Calculated properties

formula & symmetry & case & theory & remark & result & measured \\
\hline
GaInN2 & R3m, #160 & (0001) biaxial strain, ε∥ = -3.6%, ε⊥ = 0 & DFT-r2SCAN & - & calculated lowest direct bandgap 0.536 eV & In0.5Ga0.5N (alloy, wurtzite, P63mc): band gap 1.75 eV (film, 295 K, optical absorption) \\
MoWSSe3 & P3m1, #156 & - & DFT (LDA) & - & E_form -0.76 eV per atom & - \\
Mn2ScSi2 & Pbcm, #57 & - & DFT-PBE & - & E_form -0.56 eV per atom & - \\
CrScSi & Amm2, #38 & - & DFT-PBE & - & a 3.719 angstrom; b-axis length 11.72 angstrom; cell length c 6.750 angstrom & - \\
A15 Mo3Ge & Pm-3n, #223 & - & DFT-r2SCAN & - & mean atomic volume 15.1 Å³/atom & - \\
In2SeS & R3m, #160 & under biaxial strain of -0.75% in the (0001) plane & PBE+D3(BJ) & - & ΔE vs. the undeformed cell 0.819 meV per atom; average in-plane stress (σxx + σyy)/2 (tensile > 0) -0.626 GPa & - \\
ZnMg3O4 & Pm-3m, #221 & pressurized to 5 GPa & HSE06@PBE & - & calculated lowest direct bandgap 5.452 eV & - \\
Al2ScBiO6 & P21/c, #14 & at the lattice parameters of LuScAl2O6 & DFT-PBEsol & - & avg. NN distance rNN 1.826 angstrom; ⟨dNN⟩ (Bi site, 6-fold coordination) 2.353 angstrom & - \\
AlGa3Sb2As2 & Pmm2, #25 & - & DFT-r2SCAN & - & a 4.187 angstrom; b-axis length 8.373 angstrom; cell length c 11.78 angstrom; density 5.063 g/cm^3; avg. NN distance rNN 2.543 angstrom; shortest Al–neighbor distance in the first coordination shell 2.487 angstrom & - \\
ZnMgO2 & P3m1, #156 & pressurized to 15 GPa & DFT-PBE & - & relative change in volume ΔV/V0 -9.611 % & - \\
spinel cadmium gallate & Fd-3m, #227 & uniaxial [110] strain of +1% & GFN1-xTB (tight binding) & - & ΔE vs. the undeformed cell 0.291 meV per atom; uniaxial stress (tension positive) 0.741 GPa & - \\
SnZnPCl & - & sheet & DFT-PBE & doubtful & E_vac − E_CBM 4.30 eV & - \\
Cr2MnSb3 & P-3m1 & +1% biaxial strain in the (0001) plane, other dimensions held & DFT-PBEsol & - & avg. NN distance rNN 2.700 angstrom; shortest Sb–neighbor distance in the first coordination shell 2.690 angstrom; d_max from Sb to its first coordination shell 2.720 angstrom & - \\
HfZrO4 (HZO) & P-4m2, #115 & pressurized to 9 GPa & PET-OMat-S (machine-learned potential) & - & lowest zone-centre optic mode frequency (negative when imaginary) 117.3 cm⁻¹ & - \\
cubic BaSnO3 & Pm-3m & -1% uniaxial strain along [001] & PBE+SOC & - & effective mass of electrons 0.13 m_0 & BaSnO3 (Pm-3m): electron mass 0.35 m_e (film, 9e+19 carriers per cm³, La-doped, heteroepitaxial on SrTiO3, IR spectroscopy) \\
TaN (tantalum nitride) & P63/mmc, #194 & under biaxial strain of -1% in the (11-20) plane & SevenNet-l3i5 (machine-learned potential) & - & mean atomic volume 10.7 Å³/atom & unstrained TaN (P63/mmc): volume 9.89 Å³/atom (diffraction) \\
ReSSe & P3m1, #156 & - & optB88-vdW & - & average DOS within approximately ±0.4 eV of the Fermi level 0.728 states/eV per atom & - \\
RbLiO8Br2 & R3m & - & DFT (LDA) & - & mean atomic volume 19.9 Å³/atom & - \\
PdCo & P4/mmm, #123 & spin-polarized, FM & DFT-r2SCAN & - & E_form 0.04 eV per atom & - \\
GaBa2SbS6 & Fm-3m, #225 & - & DFT (LDA) & - & average DOS within approximately ±0.2 eV of the Fermi level 0.447 states/eV per atom & - \\
RhCo & P-6m2 & +1% biaxial strain in the (0001) plane & DFT (LDA) & - & total magnetic moment per atom 1.23 μB per atom & - \\
MgPbSSe & P3m1 & - & DFT-r2SCAN & - & mean atomic volume 30.5 Å³/atom & - \\
MnLiOS & P3m1, #156 & - & DFT-PBEsol & - & density 4.139 g/cm^3; avg. NN distance rNN 2.116 angstrom; a 2.982 angstrom; cell length c 5.729 angstrom; ⟨dNN⟩ (Mn site, 7-fold coordination) 2.174 angstrom & - \\
Mg2SO & P4/mmm & - & vdW-DF-C09 & - & calculated Eg 3.10 eV & - \\
Al5In & C2/m, #12 & under uniaxial strain of +4.5% in the [001] direction, other dimensions fixed & DFT-PBEsol & - & average DOS within approximately ±0.2 eV of the Fermi level 0.447 states/eV per atom; ΔE vs. the undeformed cell 10.10 meV per atom; uniaxial stress (tension positive) 3.633 GPa & - \\
Zn7S6Se & Imm2, #44 & under biaxial strain of -1.5% in the (001) plane & mBJ & doubtful: the differences between the cells may be largely numerical noise or rounding & harmonic mean of the directional hole effective masses 0.592 m_0 & - \\
Zn2CdO3 & P63mc, #186 & uniaxial [0001] strain of +2.4% & PET-OMAD-S (machine-learned potential) & - & mean atomic volume 13.2 Å³/atom & - \\
Co4Mn3WP4 & Pm, #6 & under biaxial strain of +0.75% in the (100) plane & DFT-PBE & - & average DOS within approximately ±0.4 eV of the Fermi level 0.582 states/eV per atom; spin polarisation of the electronic states near the Fermi level -11.13 %; largest single-site spin moment (m_max) 2.943 Bohr magnetons; ΔE vs. the undeformed cell 1.340 meV per atom; average in-plane stress (σxx + σyy)/2 (tensile > 0) 2.631 GPa & - \\
Si6CGe5 & P3m1, #156 & under biaxial strain of +3% in the (0001) plane & PET-MAD-S 1.6 (machine-learned potential) & - & mean atomic volume 20.4 Å³/atom & - \\
SnMg4GeSi2N8 & P1, #1 & - & DFT-PBEsol & - & harmonic mean of the directional hole effective masses 1.930 m_0 & - \\
rock-salt BaS & Fm-3m & at 2 GPa & GW (G0W0@LDA) & - & calculated lowest direct bandgap 3.682 eV & BaS (NaCl structure, Fm-3m) at ambient pressure: smallest direct gap 3.94 eV (2 K, at X) \\
Si3GeN4SeO & P1, #1 & under biaxial strain of -0.75% in the (100) plane & DFT-PBE & doubtful & harmonic mean of the directional hole effective masses 1.908 m_0 & - \\